DFT results

[DFT-r2SCAN] Nb₀.₇₅Mo₂.₂₅B₂ in P4/mbm, configurationally random alloy: volume = 11.7 Å³ per atom
[DFT-r2SCAN] Ca₀.₈₉₂Mg₀.₁₀₈O in Fm3̄m, configurationally random alloy: volume = 13.3 Å³ per atom
[DFT-r2SCAN] monoclinic Zn₄V₂O₉ in P2₁: volume = 12.0 Å³ per atom [observed: volume 12.17 Å³/atom (diffraction)]
[r²SCAN+rVV10] orthorhombic MgPtSe₂ in Immm: volume = 22.6 Å³ per atom
[DFT-r2SCAN] Y₀.₆₂₅Bi₀.₃₇₅VO₄ in I4₁/amd, configurationally random alloy: volume = 13.7 Å³ per atom
[DFT-r2SCAN] CaMgGeO4 in Pnma: volume = 12.8 Å³ per atom
[DFT-r2SCAN] Ca₂.₅Sr₂.₅Si₃ in I4/mcm, configurationally random alloy: volume = 29.6 Å³ per atom
[DFT-r2SCAN] cubic Y₂O₃: volume = 14.9 Å³ per atom [observed: volume 14.81 Å³/atom (diffraction)]